iron disilicide (space group P4/mmm), ε_[001] = -2%, uniaxial by vdW-DF3-opt1 -> volume 12.2 A^3/atom [lab value: unstrained FeSi2 (P4/mmm): volume = 12.47 Å³/atom (diffraction)]
indium(II) telluride (space group Fm-3m), under biaxial strain of +2.4% in the (111) plane by rSCAN -> volume 31.0 A^3/atom [lab value: unstrained InTe (Fm-3m): volume = 29.22 Å³/atom (diffraction)]
In3Gd2La (space group P4/mmm) by PET-OMat-S (machine-learned potential) (remark: doubtful: it relaxed to a cell whose proportions differ from the given one's by over 8%) -> volume 28.6 A^3/atom
AlAgP2Se5S (space group P1) by rVV10 -> volume 23.8 A^3/atom
Al5P2SbAs2 (space group C2) by PET-MAD-S 1.6 (machine-learned potential) -> volume 23.1 A^3/atom
CuCo2Ti2 (space group Immm) by HSE12s -> volume 13.2 A^3/atom
AlIn2ScN4 (space group Amm2), at 5 GPa by DFT-PBEsol -> volume 13.4 A^3/atom
Zn2GeSiN4 (space group I-42m), ε_[001] = -1%, uniaxial by PET-OMat-S (machine-learned potential) -> volume 11.0 A^3/atom
AlCaSi (space group Imma) by SG4 -> volume 19.0 A^3/atom
InGa5PAs5 (space group P3m1) by DFT-HSE06 -> volume 23.4 A^3/atom
Cd2SeTe (space group P-4m2) by MACE-MPA-0 (machine-learned potential) -> volume 33.3 A^3/atom
IrCo3Sc2 (space group R-3m) by MACE-MPA-0 (machine-learned potential) -> volume 14.5 A^3/atom
magnesium germanium nitride (space group P63/mmc) by DFT-HSE06 -> volume 13.9 A^3/atom
Cs2AgCl7 (space group I4/mmm), +0.8% uniaxial strain along [001] by BEEF-vdW -> volume 34.5 A^3/atom
BiIn2Ni4Ti4Sb (space group I-4) by DFT-r2SCAN -> volume 17.5 A^3/atom
Bi2SO6 (space group C2/c) by r²SCAN+D3(BJ) -> volume 12.9 A^3/atom